DFT results

DFT-r2SCAN predicts that Ti2Co3Zn in P-3m1 has an atomic volume of 12.2 Å3/atom.

Measurements on ZrSe3 (P21/m) at ambient pressure find a volume of 23.89 Å³/atom (diffraction). rev-vdW-DF2 gives ZrSe3 in Cmcm (at a pressure of 2 GPa) an atomic volume of 22.3 Å3/atom.

PET-OMat-S (machine-learned potential) predicts that CuGe4Se3Te2 in I4mm (at a pressure of 3 GPa) has an atomic volume of 22.4 Å3/atom.

r²SCAN+D3(BJ) gives AgCN in R3m an atomic volume of 16.9 Å3/atom.

r²SCAN+rVV10 predicts that NbCu2CoAl2 in Pmma (+2% strain applied along the [010] axis) has an atomic volume of 13.0 Å3/atom.

DFT-r2SCAN predicts that LaPtGe2 in Cmcm (+3.6% strain applied along the [010] axis) has an atomic volume of 21.4 Å3/atom.

DFT-PBEsol predicts that HfRh4In2Si in P4/mmm has an atomic volume of 15.4 Å3/atom.

revTPSS predicts that Si4Ge3Sn in Pmm2 (biaxially strained by +4.5% in the (010) plane) has an atomic volume of 24.6 Å3/atom.